According to DFT-PBEsol, LiSb3O4Cl2 (Amm2, no. 38) has a static dielectric constant of 36.9. At the DFT-PBEsol level, CdZnSr4Si4O2S12 (P-4, no. 81) shows a static dielectric constant of 8.9. According to DFT-PBEsol, Cu2AlInO4 (R-3m) (remark: doubtful) has a static dielectric constant of 9.7. According to DFT-PBEsol, IrKSe2 (R-3m, no. 166) (remark: doubtful) has a static dielectric constant of 12.8. At the DFT-PBEsol level, NaNCO (R3m) (at 8 GPa) shows a static dielectric constant of 3.6. According to DFT-PBEsol, YSbO4 (I41/amd, no. 141) has a static dielectric constant of 12.4. At the DFT-r2SCAN level, 4H-GeC (P63mc) shows a static dielectric constant of 10.5. At the DFT-PBEsol level, Sr2SbI (R-3m, no. 166) (remark: doubtful) shows a static dielectric constant of 12.8. According to DFT-PBEsol, Sc2O3 (R-3, no. 148) has a static dielectric constant of 18.8. When Sc2O3 (Ia-3) is measured, the static permittivity is 14. At the DFT-r2SCAN level, Al2Ga3InN6 (C222, no. 21) shows a static dielectric constant of 9.7. At the DFT-PBEsol level, GeSiO4 (I41md, no. 109) (-1.5% (001) biaxial strain) shows a static dielectric constant of 12.0. At the DFT-PBEsol level, CaB2S4 (Cccm, no. 66) shows a static dielectric constant of 9.1. According to GAM, GaAl3P4 (Pmm2) (+1.5% biaxial strain in the (100) plane) has a static dielectric constant of 10.4. At the DFT-PBEsol level, HfAc2N2Se2 (I4/mmm, no. 139) (remark: doubtful) shows a static dielectric constant of 138.4. According to DFT-PBEsol, SnGe4SiN8 (I-4, no. 82) has a static dielectric constant of 13.1. According to DFT-PBEsol, Zr4N2O5 (I4cm) (+2% biaxial strain in the (110) plane, other dimensions held) has a static dielectric constant of 33.0. According to DFT-PBEsol, Al8P5Sb3 (Amm2, no. 38) (remark: doubtful) has a static dielectric constant of 12.0. According to DFT-PBEsol, MgB2O4 (I4/m, no. 87) has a static dielectric constant of 7.6. According to DFT-PBEsol, NbAg2LiSe4 (P-42m, no. 111) has a static dielectric constant of 5.6. According to DFT-PBEsol, AuK5As2 (R-3m, no. 166) (remark: doubtful) has a static dielectric constant of 14.9. According to DFT-PBEsol, MgPbSSe (P-6m2) (+1.6% biaxial strain in the (0001) plane, other dimensions held) (remark: doubtful) has a static dielectric constant of 40.4. At the DFT-PBEsol level, cubic ZrBaO3 (-2% (110) biaxial strain) (remark: doubtful: two programs disagree under PBEsol) shows a static dielectric constant of 82.7. As measured, unstrained ZrBaO3 (cubic perovskite, Pm-3m) has a static permittivity of 36 (ceramic, 300 K, dielectric spectroscopy). According to DFT-PBEsol, NaAlSe2 (I-42d) has a static dielectric constant of 8.5. According to DFT-PBEsol, CsLi2ICl2 (I-42m, no. 121) has a static dielectric constant of 7.0. At the DFT-r2SCAN level, NbTaK2O6 (Cm, no. 8) (uniaxial strain ∥ [001]: +1%) shows a static dielectric constant of 82.2. Experiment gives KTa0.50Nb0.50O3 (alloy) a static permittivity of 290 (at 12.5 GHz, 350 nm film on R-plane sapphire, resonant cavity). At the DFT-PBEsol level, CsO4Cl (P42/nmc, no. 137) shows a static dielectric constant of 5.0. According to DFT-PBEsol, Sc3In2N5 (Immm) (+3% biaxial strain in the (100) plane) (remark: doubtful) has a static dielectric constant of 71.9. At the DFT-PBEsol level, 36H-SiC (-0.5% (0001) biaxial strain) shows a static dielectric constant of 10.6. In experiments on unstrained SiC (hexagonal (α), P63mc), the static permittivity is 10. At the DFT-PBEsol level, weberite-type NbLa3O7 (Pnma, no. 62) (-1.2% (100) biaxial strain) shows a static dielectric constant of 34.5. At the DFT-PBEsol level, InF3 (Pm-3m) (on the lattice of ScF3) shows a static dielectric constant of 9.3. According to DFT-PBEsol, ScYSe3 (P21/m) (remark: doubtful) has a static dielectric constant of 18.3. At the DFT-PBEsol level, C4H12I4N2 (P-1, no. 2) (at a pressure of 8 GPa) shows a static dielectric constant of 10.0.